DFT results

formula, space group, case, theory, atomic volume [Å³ per atom], measured
PtWO4, P2/c, -, PET-OMat-S (machine-learned potential), 12, -
CsBrF, I4/mmm, -, LDA, 28, -
calcium dichloride, P42/mnm, -, PET-MAD-S 1.6 (machine-learned potential), 29, CaCl2 (Pnnm): volume = 28.09 Å³/atom (diffraction)
Co2PtNi9, P4/mmm, -, PBE, 11, -
GeSi2O6, C222, ε_biax = -1% in the (100) plane, PBEsol, 15, -
ordered Cd0.5Zn0.5Te, R3m, -, PBE+D4, 32, -
Ba2CaTeO6, Fm-3m, -, PBEsol, 15, -
HfSF2, P4/mmm, -, PET-OMAD-S (machine-learned potential), 20, -
Sc5AlN6, C2/m, -, PBE, 11, -
sodium lanthanum titanate, I-42m, ε_biax = +2.4% in the (001) plane, SevenNet-0 (machine-learned potential), 12, -
InAlPBi, P3m1, -, PBE, 29, -
omeiite (OsAs2), Pnnm, -, PET-MAD-S 1.6 (machine-learned potential), 17, volume = 16.82 Å³/atom (diffraction)
MgZn2S2Se, P3m1, ε_biax = +3% in the (0001) plane, revPBE, 24, -
CdZn5O6, Pmm2, ε_biax = +2.4% in the (001) plane, PBE, 13, -
HfReS2Te2, Imm2, ε_biax = -1% in the (001) plane, PET-MAD-S 1.6 (machine-learned potential), 24, -
HfMo2N3, P-6m2, ε_biax = -2.4% in the (0001) plane, PET-MAD-S 1.6 (machine-learned potential), 10, -
MgScYO4, Aem2, at 3 GPa, SevenNet-0 (machine-learned potential), 12, -
AuNiPdSn, P3m1, ε_biax = +2.4% in the (11-20) plane, PBE, 19, -
ordered Si0.5Sn0.5, I-4m2, under 2 GPa, LDA, 20, -
cerussite (lead(II) carbonate), Pnma, -, PET-OMat-S (machine-learned potential), 14, volume = 13.50 Å³/atom (diffraction)
lead metaantimonate, R-3m, under 4.5 GPa, PBE, 13, PbSb2O6 (P-31m) at ambient pressure: volume = 14.49 Å³/atom (diffraction)
TiWRh4, F-43m, -, PET-OMat-S (machine-learned potential), 15, -
Sc4AlN5, I4/mmm, at 7.5 GPa, PBE, 11, -
ordered CuAl0.5Ga0.5O2, P-3m1, -, PBE, 11, -
EuPtAlGe2, Imm2, -, MACE-MPA-0 (machine-learned potential), 20, -
HfNb2GeO8, Cm, -, AM05, 14, -
YbMn2Sb2, P-3m1, ε_biax = -1% in the (0001) plane, PBEsol, 23, unstrained YbMn2Sb2 (P-3m1): volume = 26.35 Å³/atom (diffraction)
In2NP, R3m, -1% biaxial strain in the (0001) plane, WC, 20, -
TaTiS2Se2, P-6m2, -, PBE+D3(BJ), 20, -
NiAs-type iron monotelluride, -, uniaxially strained by -0.5% along [0001], MACE-MPA-0 (machine-learned potential), 18, unstrained FeTe (P63/mmc): volume = 17.67 Å³/atom (diffraction)
Pd3NiGe2Si2, Pm, +1% biaxial strain in the (001) plane, PBEsol, 15, -
Li2TaNbO6, R-3, +1.6% biaxial strain in the (0001) plane, SevenNet-l3i5 (machine-learned potential), 11, -